First-principles data

Q: What does LDA give for Mn2FeCo (space group Pmmm) (+1% biaxial strain in the (001) plane)?
A: The lattice constant a is 2.722 Å, the lattice constant b is 3.940 Å, the lattice constant c is 3.923 Å, the density is 8.865 g/cm³, the mean distance to the nearest neighbour is 2.388 Å and the shortest distance from Fe to its first shell of neighbours is 2.388 Å.

In the lab, unstrained ScPO4 (I41/amd) shows a = 6.573, c = 5.792 Å (powder X-ray diffraction). In the lab, unstrained ScPO4 (pretulite, I41/amd) shows a density of 3.71 g/cm³ (calculated from X-ray cell).
Q: What does PBEsol give for zircon-type ScPO₄ (space group I4₁/amd, #141) ((001) in-plane biaxial strain of +1%)?
A: The lattice constant a is 6.651 Å, the lattice constant c is 5.755 Å, the density is 3.651 g/cm³, the mean distance to the nearest neighbour is 1.652 Å, the shortest distance from P to its first shell of neighbours is 1.547 Å and the longest distance from P to its first shell of neighbours is 1.547 Å.

In the lab, AgBiSe2 (R-3m) shows a = 4.165, c = 19.793 Å (diffraction). In the lab, AgBiSe2 (P-3m1) shows a density of 7.95 g/cm³ (300 K, X-ray density).
Q: What does r²SCAN give for rhombohedral AgBiSe2 (space group R-3m)?
A: The lattice constant a is 4.169 Å, the lattice constant c is 19.80 Å, the density is 7.936 g/cm³ and the mean distance to the nearest neighbour is 2.897 Å.

Q: What does r2SCAN+D3(BJ) give for Mo1 Nb1 S3 Se1 (space group P3m1, #156) (1.5 GPa)?
A: The lattice constant a is 3.267 Å, the lattice constant c is 24.25 Å, the density is 5.393 g/cm³, the mean distance to the nearest neighbour is 2.449 Å, the shortest distance from S to its first shell of neighbours is 2.408 Å and the longest distance from S to its first shell of neighbours is 2.454 Å.

When unstrained Si1 Ti1 (FeB type, Pnma) is measured, the density is 4.34 g/cm³.
Q: What does PBEsol give for Si1 Ti1 (space group Cmmm, #65) ((010) in-plane biaxial strain of +1.5%)?
A: The lattice constant a is 3.689 Å, the lattice constant b is 4.020 Å, the lattice constant c is 3.846 Å, the density is 4.423 g/cm³, the mean distance to the nearest neighbour is 2.665 Å and the shortest distance from Ti to its first shell of neighbours is 2.665 Å.

Q: What does PBE give for Co1 Ge1 Ni1 Si1 (space group P2₁, #4) ((100) in-plane biaxial strain of -1%)?
A: The lattice constant a is 4.613 Å, the lattice constant b is 4.543 Å, the lattice constant c is 4.539 Å, the density is 7.625 g/cm³, the mean distance to the nearest neighbour is 2.356 Å and the shortest distance from Ge to its first shell of neighbours is 2.413 Å.

Task: estimate the r²SCAN result for Hf2 O7 S1 Si2 (space group Cm, #8).
Answer: lattice constant a 9.237 Å, lattice constant b 6.538 Å, lattice constant c 6.075 Å, density 6.396 g/cm³, mean distance to the nearest neighbour 1.740 Å and β of the conventional cell 127.9 °

Q: What does r²SCAN give for C5 Si3 W2 (space group I4̄m2, #119) ((001) in-plane biaxial strain of -1%)?
A: The lattice constant a is 3.115 Å, the lattice constant c is 23.27 Å, the density is 7.529 g/cm³, the mean distance to the nearest neighbour is 1.917 Å, the shortest distance from W to its first shell of neighbours is 1.983 Å and the longest distance from W to its first shell of neighbours is 2.068 Å.

Task: estimate the PBE+U result for Ag4 Mn3 O8 Zn1 (space group C2/m, #12).
Answer: lattice constant a 10.68 Å, lattice constant b 6.115 Å, lattice constant c 6.488 Å and β of the conventional cell 114.3 °

Task: estimate the PBE result for C6 Nb3 Ni20 (space group Fm3̄m, #225).
Answer: lattice constant a 10.51 Å

Task: estimate the PBE result for Ga2 O4 Pb1 (space group Cc, #9) ((001) in-plane biaxial strain of +0.75%).
Answer: lattice constant a 5.382 Å, lattice constant b 9.601 Å, lattice constant c 8.685 Å, density 6.077 g/cm³, mean distance to the nearest neighbour 1.929 Å and shortest distance from Pb to its first shell of neighbours 2.306 Å

Task: estimate the PBE+U result for Au2MnF6 (space group P42/mnm).
Answer: lattice constant a 5.034 Å and lattice constant c 10.96 Å